According to DFT-r2SCAN, VZrO4 (P2/c) (ferromagnetically ordered) has a volume of 10.4 A^3/atom.
According to DFT-PBEsol, SnGa3Ag12 (P4/mmm) has a volume of 16.9 A^3/atom.
At the DFT-PBEsol level, Zn2Au (Immm) (in the AuAg2 lattice) (remark: doubtful) shows a ⟨vF⟩ of 12.10 10⁵ m/s.
At the DFT-PBEsol level, ordered Mg0.6Hg0.4Te (I-4m2) shows a formation energy per atom of -0.54 eV atom⁻¹.
According to DFT-r2SCAN, ordered GaP0.875Sb0.125 (I-42m) (in the Ga8As7Sb lattice) has a calculated direct band gap of 0.998 eV.
At the DFT-HSE06 level, InB2Al4N7 (R3m) shows a calculated band gap Eg of 2.23 eV.
According to r²SCAN+SOC, TiMoMgC (P63mc) has a volume of 14.7 A^3/atom.
According to DFT-r2SCAN, Ir7V (P-6m2) has a calculated band gap Eg of 0.00 eV.
At the DFT-HSE06 level, MnPtIr2 (Pmmm) (in the Co2PtMn lattice) shows a calculated band gap Eg of 0.00 eV.
At the DFT-PBEsol level, Sn3NiFe2 (Cmmm) shows a lowest zone-centre optic mode frequency (negative when imaginary) of 86.48 cm^-1.
According to HSE06+D3(BJ), Ti4Se6TeS (P1) has a DOS within ~0.4 eV of EF of 0.154 states/eV per atom.
At the DFT-PBEsol level, Co2AuSn (P4/mmm) (+1% biaxial strain in the (100) plane) shows a lowest zone-centre optic mode frequency (negative when imaginary) of 88.28 cm^-1.
According to DFT-PBEsol, V2MgO4 (Cmcm) (remark: not the ground state) has a polycrystalline P-wave velocity of 8.135 km s⁻¹, a transverse acoustic velocity vT in polycrystalline form of 4.315 km s⁻¹ and a Debye temperature from elastic constants of 683.7 K.
At the OFR2 level, B19 AuTi (at 5 GPa) shows a DOS within ~0.2 eV of EF of 0.660 states/eV per atom, a ⟨vF⟩ of 3.710 10⁵ m/s, a spin polarization near the Fermi level of 38.58 % and a largest on-site spin moment of 0.766 μB. Measurements on AuTi (Pmma) find an ordered moment of 0.15 μB (for Ti, at 2 K, by neutron diffraction, on a polycrystal).
According to HSE06+D3, zirconium triselenide (P21/m) (+1.6% strain applied along the [001] axis) has a calculated band gap Eg of 1.16 eV. Experimentally, unstrained ZrSe3 (ZrSe3 type, P21/m) has an optical gap of 1.25 eV.
According to DFT-PBEsol, CoTi3Hf3Sb2 (P-62m) (in the Hf3Zr3CoSb2 lattice) has a c33 of 140.0 GPa, a c44 of 59.92 GPa, a Hill-averaged Poisson ratio of 0.242, a polycrystalline P-wave velocity of 4.228 km s⁻¹, a transverse acoustic velocity vT in polycrystalline form of 2.466 km s⁻¹ and a Debye temperature from elastic constants of 298.7 K.
At the DFT-PBEsol level, Sc2FeGaC (P4/mmm) shows a lowest zone-centre optic mode frequency (negative when imaginary) of 54.64 cm^-1.
According to DFT-HSE06, LaRu2AsP (I4mm) (remark: doubtful: it includes the strain energy of another functional's geometry) has a formation energy per atom of -1.12 eV atom⁻¹.
At the DFT-HSE06 level, Zn5Pb3S6Te2 (P3m1) (remark: doubtful: so small a gap may close between the k-points) shows a calculated band gap Eg of 0.07 eV.
At the r²SCAN+rVV10 level, C20H16Br2 (P-1) (ε_biax = +1.6% in the (001) plane, all other strains zero) shows a calculated direct band gap of 3.396 eV.
According to DFT-r2SCAN, BiZr2Y2Sb (Cmmm) has a formation energy per atom of -0.82 eV atom⁻¹.
At the DFT-r2SCAN level, Sr2Fe2BiPN (Cm) shows a magnetization M of 0.03 μB/atom.
According to DFT-r2SCAN, W2VSi6 (Immm) (+1.6% strain applied along the [100] axis) has a longest V bond length in the first coordination shell of 2.572 Å and an average transverse strain of -0.416 %.
According to PET-OMat-S (machine-learned potential), Ti2EuLaO6 (P4/mmm) (remark: without LO-TO splitting) has a highest-frequency Γ mode without LO–TO splitting of 622 cm^-1.
At the MACE-MPA-0 (machine-learned potential) level, Sc5RhPd4 (P4/mmm) (-1% biaxial strain in the (100) plane) shows a volume of 17.8 A^3/atom.
According to DFT-PBEsol, ordered CdS0.75Te0.25 (Pm) has a unit-cell parameter a of 6.909 Å, a b-axis length of 4.235 Å, a lattice parameter c of 7.337 Å, a density of 5.209 g/cm³, a mean nearest-neighbor separation of 2.552 Å and a lattice parameter β (conventional cell) of 90.13 °.
At the DFT-PBE level, MnYB4 (Pbam) shows a magnetization M of 0.15 μB/atom.
At the DFT-PBEsol level, iron(III) selenide (R-3) (ferromagnetically ordered) shows a unit-cell parameter a of 6.066 Å, a lattice parameter c of 15.12 Å, a density of 7.211 g/cm³ and a mean nearest-neighbor separation of 2.358 Å.
According to DFT-HSE06, MoTaSi2C4 (P3m1) (remark: doubtful: it includes the strain energy of another functional's geometry) has a formation energy per atom of 0.12 eV atom⁻¹.
According to PBEsol+DMFT, Ti2Hf5N3 (R-3m) has a largest long-lived d-shell local moment in the paramagnetic state of 0.191 μB, a max. d-shell μ_inst of 1.601 μB and a quasiparticle mass enhancement of 1.142.
At the DD-r²SCANH level, KRb2Ag3O6 (C2/m) (C2/m order with 67% unlike pairs) shows a calculated band gap Eg of 2.94 eV.
According to EV93, SnCs2BrCl3I2 (Aem2) has an effective mass of electrons of 0.53 m_0.